Ca3MgPAsI2 [Pm]
functional: HISS+SOC
mean electron effective mass: 0.42 m_e

Ti3VC2Ge2 [P3m1]
functional: MACE-MPA-0 (machine-learned potential)
bulk modulus: 170 GPa

Li2AgAuHfS4 [I222]
functional: mBJ
hole mass (harmonic mean over directions): 0.962 m_e

Rb2CdF2Cl2 [I4/mmm], at 4.5 GPa
functional: r²SCAN
static dielectric constant: 5.3

RuIn3 [P42/mnm]
functional: r²SCAN
formation energy: -0.24 eV/atom

Pd3Ag3Sn2 [P-6m2]
functional: SevenNet-l3i5 (machine-learned potential)
volume: 17.7 Å³/atom

chalcopyrite NaPN2 [I-42d]
functional: GGA-PBEsol
shear modulus (Hill average): 85.76 GPa
Young's modulus (Hill average): 212.0 GPa
elastic constant C11: 291.8 GPa
elastic constant C12: 40.31 GPa
elastic constant C13: 99.63 GPa

InGaTe2 [R-3m]
functional: r²SCAN+D4
formation energy: -0.31 eV/atom

In2O3 [P63/mmc]
functional: LC-ωPBE+SOC
calculated smallest direct gap: 8.159 eV
measured: In2O3 (Ia-3): optical gap 3.7 eV

LaCu2Si [R-3m]
functional: GGA-PBEsol
lowest optical phonon at the zone centre (negative if imaginary): 111.8 cm⁻¹

CsKWO2F4 [Cm], (001)-plane biaxial strain: -1.5%
functional: r²SCAN
lattice constant a: 10.76 Å
lattice constant b: 5.875 Å
lattice constant c: 5.021 Å
density: 4.853 g/cm³
mean distance to the nearest neighbour: 2.099 Å
shortest distance from O to its first shell of neighbours: 1.794 Å

C54 TiGe2, (001)-plane biaxial strain: +1%
functional: GGA-PBEsol
volume: 15.7 Å³/atom
measured: unstrained TiGe2 (Fddd): volume 15.97 Å³/atom (diffraction)

ScGaAlN3 [Imm2], +1.5% uniaxial strain along [010]
functional: GGA-PBEsol
remark: without LO-TO splitting
highest zone-center phonon frequency: 640 cm-1

beta-CsSiH3
functional: rSCAN
calculated smallest direct gap: 2.428 eV

CsKSb2STe2Se [P1]
functional: AK13
mean electron effective mass: 0.96 m_e

Ti2FeIr2PdAl2 [P-4m2], (001)-plane biaxial strain: +1%
functional: MN15-L
net magnetic moment: 0.13 μB/atom